Calculated properties

Compound, Symmetry, System, Theory, Remark, Result, experiment
IrCoCu₂Al₄, Cmm2, -, MACE-MPA-0 (machine-learned potential), -, bulk elastic modulus 172 GPa, -
alpha-Co, P6₃/mmc, -, PBEsol, -, "near-Fermi-level density of states (DOS, window half-width ≈ 0.2 eV) 0.852 states/eV per atom; mean magnitude of the group velocity on the Fermi surface 3.471 10⁵ m/s; spin polarisation in the vicinity of the Fermi level -62.02 %; G_Hill 120.1 GPa; modulus of elasticity (Hill average) 310.0 GPa; elastic stiffness constant C11 413.0 GPa", "shear modulus = 76.5 GPa, Young's modulus = 206.84 GPa, C11 = 307 GPa (hcp, 298 K)"
Co₃Pt₂Cu₃Al₈, Pmm2, "biaxial ε_∥ = +1.2%, (001) plane", vdW-DF-C09, doubtful: the smearing may have much effect on the result, net magnetization 0.0 Bohr magnetons per atom, -
SnSi₄, Cm, "biaxial ε_∥ = -1.2%, (001) plane", PBE, -, computed band gap 0.0 eV, -
SnPtS₄, P2/m, "biaxial ε_∥ = -2%, (001) plane", PBE+D3(BJ), -, volume per atom 19 A^3/atom, -
Co₂HfWO₈, Amm2, -, PBEsol, not the ground state, maximum spin magnetic moment on a single atom 2.871 Bohr magnetons, -
YAlO₃, R32, -, r2SCAN, doubtful, hole effective mass (harmonic mean over directions) 1.701 m_0, -
MoVS3Te, P3m1, +2.4% biaxial strain in the (0001) plane, PBE+D3(BJ), -, net magnetization 0.1 Bohr magnetons per atom, -
β-Ge3N4, P63/m, started as P63, revTPSS, -, computed direct band gap 1.921 eV, -
hcp Cu, P6₃/mmc, -, PBEsol, without LO-TO splitting, top zone-centre optical mode 260 cm⁻¹, -
SnCuO₂, P4mm, -, rVV10, doubtful, DOS at the Fermi level 0.444 states/eV per atom; mean magnitude of the group velocity on the Fermi surface 3.306 10⁵ m/s, -
TiSi3O8, P2/m, -, r2SCAN, -, computed direct band gap 1.589 eV, -
ScAlSi₂O₇, C2, "biaxial ε_∥ = -0.75%, (100) plane", PBE, -, volume per atom 11 A^3/atom, -
NbTi₅C₂N₂, C2, -, revTPSS, doubtful: it includes the strain energy of another functional's geometry, heat of formation -1.1 eV per atom, -
BaCaTi2O6, P4/mmm, -, HSEsol, -, computed band gap 3.2 eV, -
Al₄PBi₂Sb, P3m1, -, SevenNet-0 (machine-learned potential), -, volume per atom 29 A^3/atom, -
GeSi₂O₆, C2, "(010)-plane biaxial strain: +1.5%, cell clamped out of plane", PBE, doubtful, hole effective mass (harmonic mean over directions) 3.640 m_0, -
CdAl₂SiO₆, P3̄m1, -, optB88-vdW, -, hole effective mass (harmonic mean over directions) 1.405 m_0, -
TiTa, Cmmm, "biaxial ε_∥ = +2%, (001) plane", EAM (force field), -, minimum optical phonon frequency ω_min at the Γ point (imaginary modes negative) 74.44 cm⁻¹, -
ZrSiC₂, P6₃mc, "biaxial ε_∥ = +0.75%, (0001) plane", GLLB-SC, -, hole effective mass (harmonic mean over directions) 0.905 m_0, -
Nb2AlNi, Pmm2, at 8 GPa, PBEsol, -, DOS at the Fermi level 0.934 states/eV per atom; mean magnitude of the group velocity on the Fermi surface 2.701 10⁵ m/s, -
SnGe₂Se₃, I4/mmm, -, r2SCAN, doubtful: the gap is so narrow that the bands may be crossed or inverted, computed band gap 0.1 eV, -
Ge₃Si, P3m1, "biaxial ε_∥ = -2.25%, (0001) plane", PET-OMat-S (machine-learned potential), -, energy difference ΔE with respect to the unstrained lattice 12.19 meV per atom; mean in-plane stress (negative in compression) -3.926 GPa, -
CuIn, R3̄m, -, r2SCAN, -, "near-Fermi-level density of states (DOS, window half-width ≈ 0.2 eV) 0.396 states/eV per atom; structural energy difference relative to the P4/mmm form 46.94 meV per atom", -
VTaNb₂N₄, P3m1, -, r2SCAN, -, heat of formation -1.3 eV per atom, -
InGaAlP₃, P3m1, -, WC, -, hole effective mass (harmonic mean over directions) 0.233 m_0, -
TaTi₂VSi₄, Pmm2, at 12 gigapascals, PBEsol, -, volume per atom 13 A^3/atom, -
TiNi₁₅Al₄, P4/mmm, -, PBEsol, doubtful, "near-Fermi-level density of states (DOS, window half-width ≈ 0.4 eV) 0.793 states/eV per atom", -
GeSi3, P3m1, "+1.6% uniaxial strain along [0001], other dimensions held", GW (G₀W₀@PBE), -, computed band gap 0.9 eV, -
Ga8P3NAs4, R3m, "+1.5% biaxial strain in the (0001) plane, other dimensions held", r²SCAN+D4, -, energy difference ΔE with respect to the unstrained lattice 5.821 meV per atom; mean in-plane stress (negative in compression) 3.010 GPa, -
La₄YLuO₉, Cm, "biaxial ε_∥ = -0.5%, (100) plane", PBEsol, -, computed band gap 3.8 eV, -
orthorhombic MoGe₂, -, uniaxial [001] strain of +2%, SevenNet-0 (machine-learned potential), -, volume per atom 16 A^3/atom, unstrained MoGe2 (Pnma): volume = 15.65 Å³/atom (diffraction)